According to HSE06@PBE, monoclinic GeSi₂N₄ (Pm, monoclinic) has a calculated band gap of 4.86 eV. According to HSE06@PBE, rhombohedral InAl₃O₆ (R32, rhombohedral) (R3 order with 38% unlike pairs) has a calculated band gap of 5.48 eV. According to DFT (PBE), orthorhombic CdMg₃Sn₂O₈ (Imm2, orthorhombic) has a calculated band gap of 2.00 eV. At the HSE06@PBE level, rhombohedral GaAlAsSb (R3m, rhombohedral) (+2% biaxial strain in the (10-10) plane, other dimensions held) shows a calculated band gap of 0.73 eV. According to DFT (PBE), trigonal TaZr₂SnSe₃S₅ (P3m1, trigonal) has a calculated band gap of 0.00 eV. At the PBE+D3 level, Li2ClBr (R-3m) (+0.75% shear strain between [1-100] and [0001]) shows a calculated band gap of 5.00 eV. At the MS2 level, LiCuIn2Se4 (I-4) (-0.5% biaxial strain in the (001) plane) shows a calculated band gap of 0.75 eV. In experiments on unstrained LiCuIn2Se4 (alloy, I-42d), the band gap is 1.5 eV. According to r2SCANh, rhombohedral In₄S₃Se₃ (R32, rhombohedral) (-2.4% biaxial strain in the (10-10) plane) (remark: doubtful: the step to a band edge, which was taken from another method's bands, may not hold here) has a calculated band gap of 0.50 eV. At the PBE0@PBE level, tetragonal BaO2 (I4/mmm) (+1.6% biaxial strain in the (100) plane, other dimensions held) shows a calculated band gap of 4.67 eV. At the hybrid DFT (HSE06) level, tetragonal GeWO₅ (I4mm, tetragonal) (at 20 GPa) shows a calculated band gap of 3.45 eV. According to DFT (LDA), NbTi3Si2Ge2 (Pmmm) (at 5 GPa) has a calculated band gap of 0.00 eV. At the HSE06@PBE level, LaAgSeTe (R3m) (at 1 GPa) (remark: doubtful: the cells may differ in a second way, such as a distortion that only some of them made, so their differences needn't come from the stated change) shows a calculated band gap of 1.71 eV. According to HSE06@PBE, monoclinic CSn₂N₄ (Pm, monoclinic) has a calculated band gap of 0.78 eV. At the hybrid DFT (HSE06) level, TiSi2O6 (C2) (+1% biaxial strain in the (100) plane) shows a calculated band gap of 6.01 eV. According to DFT (PBE), VSnSe4 (P3m1) (-3% biaxial strain in the (0001) plane) has a calculated band gap of 0.00 eV. At the PBE0@PBE level, bayerite (H₃AlO₃) shows a calculated band gap of 8.24 eV. At the DFT (PBEsol) level, Sn3SiGe5C9 (P31m) (+2% biaxial strain in the (0001) plane) shows a calculated band gap of 1.22 eV. According to GW (G0W0@PBE), 2H-WSe2 (P63/mmc) (+0.8% uniaxial strain along [1-100]) has a calculated band gap of 1.21 eV. In the lab, unstrained WSe2 (2H, P63/mmc) shows a band gap of 1.3 eV (time-resolved ARPES). According to DFT (PBE), cubic HfNb₃C₄ (P4̄3m, cubic) has a calculated band gap of 0.00 eV. According to DFT (LDA), a sheet of ScTeCl (+2% uniaxial strain along a shortest lattice vector) has a calculated band gap of 1.92 eV. According to HSE06@PBE, rhombohedral Cs₃LuCl₃Br₃ (R3m, rhombohedral) (at 1 GPa) has a calculated band gap of 5.69 eV. According to hybrid DFT (HSE06), c-boron nitride has a calculated band gap of 5.96 eV. As measured, it has a band gap of 6.4 eV (zincblende, 300 K). At the DFT (PBE) level, MgHfO3 (C2/m) (on the lattice of MgTiO3) shows a calculated band gap of 3.97 eV. According to DFT (r2SCAN), orthorhombic HfZr₃O₈ (Amm2, orthorhombic) (+1.5% biaxial strain in the (001) plane) has a calculated band gap of 4.37 eV.